Computed values

1. trigonal ordered CdS0.5Te0.5 (P3m1), +1% uniaxial strain parallel to [11-20]: DFT-PBEsol volume 29.4 Å³ per atom
2. beta-yttrium disilicate (C2/m): PET-OMat-S (machine-learned potential) volume 13.3 Å³ per atom; vs expt.: volume 12.92 Å³/atom (280 K, diffraction)
3. Mo (Im-3m): DFT-PBE volume 15.8 Å³ per atom; vs expt.: volume 15.59 Å³/atom (diffraction)
4. Li2Gd2Si3 (Cmcm): PBE+U volume 18.9 Å³ per atom
5. monoclinic Nb2VHfN4 (P2/m), (100)-plane biaxial strain: +0.8%: PET-OMAD-S (machine-learned potential) volume 10.3 Å³ per atom
6. orthorhombic InTlAsBr (Fmmm), (001)-plane biaxial strain: +1.5%: PET-MAD-S 1.6 (machine-learned potential) volume 30.3 Å³ per atom
7. zinc-blende gallium arsenide (F-43m): DFT-PBEsol volume 22.7 Å³ per atom; vs expt.: volume 22.59 Å³/atom (diffraction)
8. monoclinic FeGd3Si3 (C2/m): PBE+U volume 20.4 Å³ per atom
9. CuInOS (Pmm2): MACE-MPA-0 (machine-learned potential) volume 17.8 Å³ per atom
10. orthorhombic Ru3Lu2Si5 (Ibam): PET-OMat-S (machine-learned potential) volume 16.0 Å³ per atom; vs expt.: Ru3Lu2Si5 (P4/mnc): volume 15.69 Å³/atom (diffraction)
11. orthorhombic ordered NaBiS1.5Se0.5 (Imm2), -1.2% uniaxial strain parallel to [010]: PET-OMat-S (machine-learned potential) volume 24.7 Å³ per atom
12. rhombohedral BiGaFe3 (R-3m), (0001)-plane biaxial strain: -1.6%: DFT-PBE volume 15.1 Å³ per atom
13. Ta2Re2SeTe7 (P3m1): r2SCAN+rVV10 volume 25.9 Å³ per atom
14. orthorhombic Al6PAs3Sb2 (Pmm2): MACE-MPA-0+D3(BJ) (machine-learned potential) volume 24.1 Å³ per atom
15. GaPbTe (R-3m): rev-vdW-DF2 volume 32.2 Å³ per atom
16. tetragonal Hg3PbSeTe3 (P4/mmm), external pressure of 1.5 GPa: PET-OMAD-S (machine-learned potential) volume 26.8 Å³ per atom
17. hexagonal VTiN2 (P-6m2), external pressure of 4 GPa: DFT-PBEsol volume 8.7 Å³ per atom
18. rhombohedral ScAlO3 (scandium aluminate) (R3c): DFT-PBE volume 10.1 Å³ per atom; vs expt.: ScAlO3 (Pnma): volume 9.30 Å³/atom (293 K, diffraction)
19. trigonal ordered CuIn0.5Ga0.5O2 (P-3m1): MACE-MPA-0 (machine-learned potential) volume 12.9 Å³ per atom
20. PtNiCu3 (P3m1): PET-OMat-S (machine-learned potential) volume 13.7 Å³ per atom
21. zinc-blende CdSe (F-43m), at 4 GPa: DFT-PBEsol volume 26.4 Å³ per atom; vs expt.: CdSe (P63mc) at ambient pressure: volume 28.05 Å³/atom (diffraction)
22. cubic SRO (Pm-3m): DFT-r2SCAN (remark: doubtful) volume 12.3 Å³ per atom; vs expt.: SrRuO3 (Pnma): volume 12.08 Å³/atom (diffraction)
23. rhombohedral ordered Ga0.5AlIn0.5O3 (R3): PET-OMat-S (machine-learned potential) volume 10.1 Å³ per atom
24. 18H-silicon carbide (P3m1): DFT-PBEsol volume 10.4 Å³ per atom; vs expt.: SiC (24-layer polytype, R3m): volume 10.37 Å³/atom (diffraction)